Co3Ni3Sb2 (P4mm) by WC (remark: doubtful: the average over energy may be far from the value at the Fermi level itself, and can even change the other way) => spin polarisation near the Fermi level -12.08 %
MnFeNi2(100) (I-4m2), 5.2 Å film by GGA-PBEsol (remark: not the ground state) => spin polarisation near the Fermi level -35.00 %, largest spin moment on one atom 3.587 μB
NiAg (Pm-3m), (110) surface, 12.7 Å film by GGA-PBE (remark: doubtful) => spin polarisation near the Fermi level -73.77 %
rutile CrO2, vanadium dopant on a Cr site, 1 in 8 by GGA-PBEsol (remark: doubtful: the average over energy may be far from the value at the Fermi level itself, and can even change the other way) => spin polarisation near the Fermi level 91.42 %
KCoMnAs2(100) (I-4m2), 5.7 Å film by GGA-PBEsol (remark: doubtful) => spin polarisation near the Fermi level 0.49 %
TaCo2Al (P4/mmm) by GGA-PBE => spin polarisation near the Fermi level 22.01 %, largest spin moment on one atom 0.888 μB [experiment: TaCo2Al (Fm-3m): ordered moment 0.75 μB (for Co)]
L12 FeNi3(111) (Pm-3m), 4.0 Å film by DFT-LDA => spin polarisation near the Fermi level -76.02 %, largest spin moment on one atom 3.018 μB
L11 NiCu (R-3m), neutral Ni monovacancy (V_Ni), 32-atom cell by GGA-PBEsol (remark: doubtful: the cells may be in different spin or electronic states, so their differences needn't come from the stated change) => spin polarisation near the Fermi level -17.69 %, net spin moment of the cell 2.557 μB, largest spin moment on one atom 0.227 μB
Co2NiGe(110) (Fm-3m), 4.0 Å film by GGA-PBEsol => spin polarisation near the Fermi level -59.03 %, largest spin moment on one atom 1.253 μB
HfCo2 (Fd-3m), neutral Co on the Hf site (Co_Hf), 24-atom cell by GGA-PBEsol (remark: doubtful) => spin polarisation near the Fermi level -42.26 %, net spin moment of the cell 13.83 μB, largest spin moment on one atom 1.237 μB
ZrTi3VN5 (I4mm), (110) surface, 6.5 Å film by GGA-PBE (remark: doubtful) => spin polarisation near the Fermi level 1.74 %
Heusler VMn2Al (Fm-3m) by PW91 (remark: doubtful: the average over energy may be far from the value at the Fermi level itself, and can even change the other way) => spin polarisation near the Fermi level -70.72 %
AlVSe2Te2 (Pm), nanosheet, 2 layers by PBE+D3(BJ) (remark: doubtful) => spin polarisation near the Fermi level 48.38 %
Fe3Co (Pmma), Ni dopant on a Co site (Ni_Co), 12.5% Ni by GGA-PBEsol => spin polarisation near the Fermi level -9.18 %, net spin moment of the cell 71.47 μB, largest spin moment on one atom 2.625 μB
Fe2CoNi (Pmm2), Al substituting for Ni (next to 3 Co, 8 Fe and 1 Ni), 1 in 6 by GGA-PBEsol (remark: doubtful) => spin polarisation near the Fermi level -20.82 %
PdNi2 (P-3m1), Co substituting for Pd, 25% Co by GGA-PBEsol => spin polarisation near the Fermi level -66.33 %